Task: estimate the PBE+D3(BJ) result for In2Ga2SSe3 (R3m) (-0.8% biaxial strain in the (0001) plane).
Answer: strain component in the direction normal to (0001) 0.566 %

Task: estimate the WC result for MoTiTe4 (P4/mmm, #123) (-0.75% biaxial strain in the (001) plane).
Answer: net spin moment 0.38 μ_B/atom

Task: estimate the MACE-MPA-0 (machine-learned potential) result for LiCdH2 (P4/mmm, #123).
Answer: elastic modulus C44 10.75 GPa, Poisson's ratio (Voigt–Reuss–Hill average) 0.323, longitudinal wave velocity of the polycrystalline aggregate 3.637 km/s, vt (polycrystal) 1.860 km/s and Debye temperature ΘD from the average sound velocity 269.2 K

Task: estimate the DFT (PBE) result for In6GaAlN8 (Pm, #6).
Answer: smallest first-neighbour distance of gallium 1.944 Å and largest Ga–ligand distance in the first coordination shell 2.141 Å

Q: What does PBE+U give for KSi3VO9 (P-6c2, #188)?
A: The average volume per atom is 13.6 A^3/atom.

Q: What does r2SCAN meta-GGA give for ordered Ta0.5Nb0.5W (F-43m, #216) (at 3 GPa)?
A: The average volume per atom is 16.6 A^3/atom.

Q: What does MACE-MPA-0 (machine-learned potential) give for Na9Ga4 (Cmcm, #63)?
A: The average volume per atom is 26.6 A^3/atom.

Task: estimate the AM05 result for lead bromide (R-3m, #166) (started as R-3m (form 2)).
Answer: theoretical Eg^dir 2.461 eV
Measurements on PbBr2 (Pnma) find a band gap of 4.1 eV (8 K, two-photon excitation spectroscopy).